Computed values

c-boron nitride, -1% biaxial strain in the (111) plane
functional: GW (G₀W₀@PBE)
calculated smallest direct gap: 10.87 eV
experimental value: BN (hexagonal (h-BN), P63/mmc): smallest direct gap = 6.45 eV (film, doped, 300 K, photocurrent excitation spectroscopy)

ZnSiAs2 (space group Pna21)
functional: PBE0
calculated smallest direct gap: 2.579 eV
experimental value: ZnSiAs2 (chalcopyrite, I-42d): smallest direct gap = 2.12 eV (300 K, A transition, pseudodirect material)

Pb₅SnZnSe₇ (space group #160)
functional: HSE06
calculated smallest direct gap: 0.882 eV

TiSHCl (space group #160)
functional: DSH
calculated smallest direct gap: 2.662 eV
median energy of the optical transitions: 5.688 eV

Pb₂GeSe₄ (space group #11), on the lattice of Ba2GeSe4
functional: WC
calculated smallest direct gap: 0.880 eV
experimental value: unstrained Pb2GeSe4 (I-43d): band gap = 1.42 eV (optical)

PbMg₂S₃ (space group #156)
functional: PBEsol
calculated smallest direct gap: 1.610 eV

CdScSbS (space group R3m), on the lattice of CdInSbS
functional: HSE06
calculated smallest direct gap: 1.185 eV

Mg₃Al₂S₅Se (space group #146)
functional: PBEsol
calculated smallest direct gap: 2.680 eV

C₆H₄S₄ (space group #2), at 2 GPa
functional: DD-r²SCANH
calculated smallest direct gap: 3.122 eV

TiSn₂S₃Se₃ (space group #146), +1% uniaxial strain along [11-20]
functional: HSE06+D3
calculated smallest direct gap: 1.278 eV
energy relative to the unstrained cell: 0.673 meV/atom
uniaxial stress, positive in tension: 0.960 GPa

KAuCdSe₂ (space group #13)
functional: r²SCAN+rVV10
calculated smallest direct gap: 2.444 eV

Cd₂Zn₃S₃Te₂ (space group #160), on the lattice of Mg2Zn3S3Te2
functional: HSE06
calculated smallest direct gap: 1.369 eV

SrO (space group P63/mmc)
functional: PBEsol
calculated smallest direct gap: 3.038 eV
experimental value: SrO (NaCl type, Fm-3m): smallest direct gap = 5.79 eV (single crystal, 2 K, direct gap at X point)

InTlCl6 (space group R-3)
functional: LDA
calculated smallest direct gap: 1.239 eV

silver aluminum selenide (AgAlSe₂) (space group #115), +3% biaxial strain in the (001) plane, other dimensions held
functional: r²SCAN+D3(BJ)
calculated smallest direct gap: 1.123 eV
experimental value: unstrained AgAlSe2 (chalcopyrite, I-42d): band gap = 2.55 eV

LaFCl₂ (space group #160)
functional: DD-RSH-CAM
calculated smallest direct gap: 7.796 eV